Calculated properties

| Formula | Space group | Method | Volume [Å³/atom] | experiment |
|---|---|---|---|---|
| Sn₂S₃Se | Pm | rev-vdW-DF2 | 24.3 | - |
| 1T-TiS2 | P-3m1 | rev-vdW-DF2 | 18.7 | volume 19.14 Å³/atom (diffraction) |